First-principles data

NaO [P-6m2] by OFR2 -> volume 12.4 Å³/atom; vs measured: NaO (P-62m): volume 12.40 Å³/atom (diffraction)